Computed values

compound; symmetry; system; theory; remark; result; expt.
In2Ga4As5Sb; P3m1; neutral As vacancy (site 1 of 5), 36-atom cell, from the pure elements; PBE+D3(BJ); doubtful: it includes the strain energy of another functional's geometry; defect formation energy 2.99 eV; -
ZnGeBr6; R3; sheet, 1 layer; HSE06@PBE; -; electron affinity 5.27 eV; -
Cu2ScGaO4; P-3m1; Cd atom occupying a Sc lattice site (Cd_Sc), 1 in 4; DFT (PBE); -; "lattice constant a 3.155 Å; lattice constant c 11.60 Å; mean distance from the doped site to its 6 nearest neighbours 2.260 Å; change in volume per atom 1.603 %"; -
FeCo2Pt; Pmmm; -; MACE-MPA-0 (machine-learned potential); -; energy of formation -0.04 eV/atom; -
Cd4TeSe2S; P-42m; -; Stillinger-Weber (force field); -; "shear modulus (Hill average) 29.40 GPa; Young's modulus (Hill average) 74.26 GPa; highest zone-centre vibration of the computed cell 341.0 cm⁻¹; energy of mixing from Cd4Se3S and Cd4Te3S in the P-43m structure 10.78 meV/atom; Poisson's ratio (Hill average) 0.263; longitudinal speed of sound in a polycrystal 4.039 km/s"; -
Mo3SSe4Te; Cm; sheet, 1 layer; PBE+D3(BJ); -; energy of formation -0.55 eV/atom; -
HgZnSe2; P6_3mc; -; DFT (PBE); without LO-TO splitting; top optical phonon 214 cm-1; -
WSiGe; Pmmn; (010) surface plane, 12.1 Å film; DFT-LDA; doubtful: it includes the strain energy of another functional's geometry; surface energy 2.29 J/m2; -
Nb4TiN5; I4/mmm; -; r2SCAN meta-GGA; -; density of states within about 0.2 eV of the Fermi level 0.431 states/eV per atom; -
lithium aluminide; I4_1/amd; neutral vacant Al site (Va_Al), under -0.75% of biaxial strain in the (001) plane, 32-atom cell; DFT-LDA; doubtful: the k-mesh, or the interpolation on it, may be too coarse; density of states within about 0.4 eV of the Fermi level 0.180 states/eV per atom; -
Ca6N2AsP; Pmn2_1; -; DFT (PBEsol); -; mean distance from P to its 12 nearest neighbours 3.328 Å; -
TaMoS4; C2/m; sheet, 1 layer; PBE+D3(BJ); -; work function 5.92 eV; -
zinc-blende AlP; F-43m; (110) surface, 3.9 Å film; r2SCAN+D3(BJ); -; computed band gap 2.62 eV; bulk AlP (F-43m): band gap 2.5 eV (4 K, excitonic edge of the indirect gap)
TaNbCo4; F-43m; neutral Ta vacancy, 24-atom cell; DFT (PBEsol); -; "density of states within about 0.4 eV of the Fermi level 1.399 states/eV per atom; net spin moment of the cell 0.051 μB; largest spin moment on one atom 0.005 μB"; -
Ti3CrN4; C2/m; (010) surface plane, 4.4 Å film; optB88-vdW; -; work function 3.59 eV; -
Ta2O5; Cmmm; (010) surface, 19.7 Å film; HSE06@PBE; -; electron affinity 4.07 eV; Ta2O5 (phase not stated): electron affinity 3.3 eV